{"formula": "Mg5S2Se2Te", "sg": "I-4m2", "xc": "PET-OMAD-S+D3(BJ) (machine-learned potential)", "shear modulus (VRH average) [GPa]": 13.04, "Hill-averaged Young's modulus [GPa]": 35.99, "stiffness matrix element C11 [GPa]": 74.00, "stiffness matrix element C12 [GPa]": 35.44, "stiffness matrix element C13 [GPa]": 45.76, "stiffness matrix element C33 [GPa]": 52.92}
{"formula": "PdPtNi₆", "sg": "P4/mmm, No. 123", "xc": "PET-OMat-S (machine-learned potential)", "shear modulus (VRH average) [GPa]": 84.40, "Hill-averaged Young's modulus [GPa]": 221.5, "stiffness matrix element C11 [GPa]": 269.9, "stiffness matrix element C12 [GPa]": 159.5, "stiffness matrix element C13 [GPa]": 160.6, "stiffness matrix element C33 [GPa]": 267.8}
{"formula": "Li₂MgCd", "sg": "P6₃/mmc, No. 194", "xc": "PET-MAD-S 1.6 (machine-learned potential)", "shear modulus (VRH average) [GPa]": 5.67, "Hill-averaged Young's modulus [GPa]": 15.93, "stiffness matrix element C11 [GPa]": 51.59, "stiffness matrix element C12 [GPa]": 43.11, "stiffness matrix element C13 [GPa]": 5.04, "stiffness matrix element C33 [GPa]": 48.82}
{"formula": "Zr4PdPt3Si4", "sg": "Pm", "xc": "SevenNet-l3i5 (machine-learned potential)", "shear modulus (VRH average) [GPa]": 59.09, "Hill-averaged Young's modulus [GPa]": 159.3, "Hill-averaged Poisson ratio": 0.348, "longitudinal wave speed cL in a polycrystal [km/s]": 5.104, "transverse wave speed cT in a polycrystalline solid [km/s]": 2.465, "Debye characteristic temperature from elastic data [K]": 323.2}
{"formula": "In3PAs2", "sg": "P3m1", "xc": "r2SCAN+rVV10", "shear modulus (VRH average) [GPa]": 30.34, "Hill-averaged Young's modulus [GPa]": 78.55, "stiffness matrix element C11 [GPa]": 111.0, "stiffness matrix element C12 [GPa]": 43.62, "stiffness matrix element C13 [GPa]": 36.38}
{"formula": "MnPtGe", "sg": "P4₂/mmc, No. 131", "xc": "MACE-MPA-0 (machine-learned potential)", "shear modulus (VRH average) [GPa]": 24.48, "Hill-averaged Young's modulus [GPa]": 68.81, "stiffness matrix element C11 [GPa]": 146.1, "stiffness matrix element C12 [GPa]": 89.34, "stiffness matrix element C13 [GPa]": 119.2, "stiffness matrix element C33 [GPa]": 175.2}
{"formula": "Mg4CuBi2Sb3", "sg": "Pm", "xc": "PET-OMAD-S (machine-learned potential)", "shear modulus (VRH average) [GPa]": 6.50, "Hill-averaged Young's modulus [GPa]": 18.25}
{"formula": "Sr₂Mg₃As₂O₂", "sg": "I4/mmm, No. 139", "xc": "DFT (PBEsol)", "shear modulus (VRH average) [GPa]": 48.99, "Hill-averaged Young's modulus [GPa]": 117.6, "stiffness matrix element C11 [GPa]": 147.1, "stiffness matrix element C12 [GPa]": 51.93, "stiffness matrix element C13 [GPa]": 27.97}
{"formula": "hexagonal barium bromide", "xc": "PET-OMAD-S (machine-learned potential)", "shear modulus (VRH average) [GPa]": 12.02, "Hill-averaged Young's modulus [GPa]": 31.91, "stiffness matrix element C11 [GPa]": 47.70, "stiffness matrix element C12 [GPa]": 27.38, "stiffness matrix element C13 [GPa]": 21.93, "stiffness matrix element C33 [GPa]": 41.73}
{"formula": "2H-tungsten disulfide", "sg": "P6₃/mmc, No. 194", "measured": "WS2 (P63/mmc): Young's modulus = 302.4 GPa (monolayer)", "xc": "GFN1-xTB (tight binding)", "remark": "doubtful: it relaxed to a cell whose proportions differ from the given one's by over 8%", "shear modulus (VRH average) [GPa]": 36.84, "Hill-averaged Young's modulus [GPa]": 92.55, "stiffness matrix element C11 [GPa]": 204.7, "stiffness matrix element C12 [GPa]": 39.96, "stiffness matrix element C13 [GPa]": 15.16}
{"formula": "hcp Ni", "sg": "P63/mmc", "measured": "Ni (Fm-3m): shear modulus = 80 GPa, Young's modulus = 199.5 GPa (soft), Poisson's ratio = 0.31 (293 K), longitudinal speed of sound = 5480 m/s (polycrystal, unmagnetized), transverse speed of sound = 3078 m/s (polycrystal, hard)", "xc": "MACE-MPA-0 (machine-learned potential)", "shear modulus (VRH average) [GPa]": 83.71, "Hill-averaged Young's modulus [GPa]": 220.9, "total energy with respect to the face-centered cubic phase [meV per atom]": 14.81, "Hill-averaged Poisson ratio": 0.319, "longitudinal wave speed cL in a polycrystal [km/s]": 5.937, "transverse wave speed cT in a polycrystalline solid [km/s]": 3.059}
{"formula": "La2Ba2CuO6", "sg": "I4/mmm", "xc": "MACE-MPA-0 (machine-learned potential)", "shear modulus (VRH average) [GPa]": 43.17, "Hill-averaged Young's modulus [GPa]": 112.2, "stiffness matrix element C11 [GPa]": 178.9, "stiffness matrix element C12 [GPa]": 47.50, "stiffness matrix element C13 [GPa]": 61.93, "stiffness matrix element C33 [GPa]": 142.2}
{"formula": "Bi₂OS₂", "sg": "P4/nmm, No. 129", "xc": "PET-OMat-S+D3(BJ) (machine-learned potential)", "shear modulus (VRH average) [GPa]": 27.58, "Hill-averaged Young's modulus [GPa]": 72.78, "stiffness matrix element C11 [GPa]": 135.9, "stiffness matrix element C12 [GPa]": 81.91, "stiffness matrix element C13 [GPa]": 38.80, "stiffness matrix element C33 [GPa]": 70.92}
{"formula": "zinc blende gallium nitride", "sg": "F4̄3m, No. 216", "measured": "C11 = 285 GPa (4.7 K, picosecond acoustics); GaN (F-43m): Young's modulus = 293 GPa (film, Berkovich nanoindentation), C12 = 149 GPa (film, 515 nm, 295 K, surface Brillouin scattering), C44 = 157.7 GPa (film, 515 nm, 295 K, surface Brillouin scattering); GaN (P63mc): shear modulus = 123 GPa (isotropic average of measured elastic constants)", "xc": "DFT (PBEsol)", "shear modulus (VRH average) [GPa]": 105.4, "Hill-averaged Young's modulus [GPa]": 266.7, "stiffness matrix element C11 [GPa]": 270.8, "stiffness matrix element C12 [GPa]": 148.6, "stiffness matrix element C44 [GPa]": 151.8}
{"formula": "TiTaNi₄", "sg": "F4̄3m, No. 216", "xc": "MACE-MPA-0 (machine-learned potential)", "shear modulus (VRH average) [GPa]": 91.97, "Hill-averaged Young's modulus [GPa]": 240.0, "stiffness matrix element C11 [GPa]": 299.6, "stiffness matrix element C12 [GPa]": 157.2, "stiffness matrix element C44 [GPa]": 109.2}
{"formula": "Al₃N₂P", "sg": "P3m1, No. 156", "xc": "PET-OMat-S (machine-learned potential)", "shear modulus (VRH average) [GPa]": 28.59, "Hill-averaged Young's modulus [GPa]": 79.83, "stiffness matrix element C11 [GPa]": 191.3, "stiffness matrix element C12 [GPa]": 85.90, "stiffness matrix element C13 [GPa]": 73.60, "stiffness matrix element C33 [GPa]": 324.2}
{"formula": "KAgTa₂O₆", "sg": "R32, No. 155", "xc": "MACE-MPA-0 (machine-learned potential)", "remark": "doubtful", "shear modulus (VRH average) [GPa]": 99.92, "Hill-averaged Young's modulus [GPa]": 254.2, "Hill-averaged Poisson ratio": 0.272, "longitudinal wave speed cL in a polycrystal [km/s]": 6.415, "transverse wave speed cT in a polycrystalline solid [km/s]": 3.591, "Debye characteristic temperature from elastic data [K]": 506.6}
{"formula": "AuSbO2", "sg": "R-3m", "xc": "MACE-MPA-0 (machine-learned potential)", "shear modulus (VRH average) [GPa]": 15.24, "Hill-averaged Young's modulus [GPa]": 42.76, "stiffness matrix element C11 [GPa]": 81.05, "stiffness matrix element C12 [GPa]": 54.37, "stiffness matrix element C13 [GPa]": 66.51, "stiffness matrix element C33 [GPa]": 180.7}
{"formula": "CuPt-ordered GaAlAs2", "sg": "R3m", "xc": "DFT (PBEsol)", "shear modulus (VRH average) [GPa]": 41.21, "Hill-averaged Young's modulus [GPa]": 103.5, "Hill-averaged Poisson ratio": 0.256, "calculated Vickers hardness (empirical relation) [GPa]": 6.222, "longitudinal wave speed cL in a polycrystal [km/s]": 5.287}
{"formula": "indium nitride", "sg": "P6̄m2, No. 187", "xc": "GFN1-xTB (tight binding)", "remark": "doubtful: the cell is unstable against strain in DFT", "shear modulus (VRH average) [GPa]": 22.24, "Hill-averaged Young's modulus [GPa]": 62.35, "Hill-averaged Poisson ratio": 0.402}
{"formula": "Cd₃Hg₃SSe₅", "sg": "P3m1, No. 156", "xc": "DFT (PBEsol)", "shear modulus (VRH average) [GPa]": 14.41, "Hill-averaged Young's modulus [GPa]": 39.62, "stiffness matrix element C11 [GPa]": 72.93, "stiffness matrix element C12 [GPa]": 45.82, "stiffness matrix element C13 [GPa]": 38.39, "stiffness matrix element C33 [GPa]": 83.73}
{"formula": "Na4RuPtSb4", "sg": "C2/m", "xc": "MACE-MPA-0 (machine-learned potential)", "shear modulus (VRH average) [GPa]": 11.17, "Hill-averaged Young's modulus [GPa]": 29.80, "Hill-averaged Poisson ratio": 0.333, "longitudinal wave speed cL in a polycrystal [km/s]": 2.816, "transverse wave speed cT in a polycrystalline solid [km/s]": 1.408, "Debye characteristic temperature from elastic data [K]": 159.2}
{"formula": "In₇P₄As₃", "sg": "R3m, No. 160", "xc": "PET-OMat-S (machine-learned potential)", "shear modulus (VRH average) [GPa]": 28.86, "Hill-averaged Young's modulus [GPa]": 73.28, "stiffness matrix element C11 [GPa]": 97.58, "stiffness matrix element C12 [GPa]": 33.77, "stiffness matrix element C13 [GPa]": 27.48, "stiffness matrix element C33 [GPa]": 104.7}
{"formula": "CoAu₂AgSn₄", "sg": "P2/m, No. 10", "xc": "MACE-MPA-0 (machine-learned potential)", "shear modulus (VRH average) [GPa]": 23.63, "Hill-averaged Young's modulus [GPa]": 64.08, "Hill-averaged Poisson ratio": 0.356, "longitudinal wave speed cL in a polycrystal [km/s]": 3.283, "transverse wave speed cT in a polycrystalline solid [km/s]": 1.552, "Debye characteristic temperature from elastic data [K]": 185.8}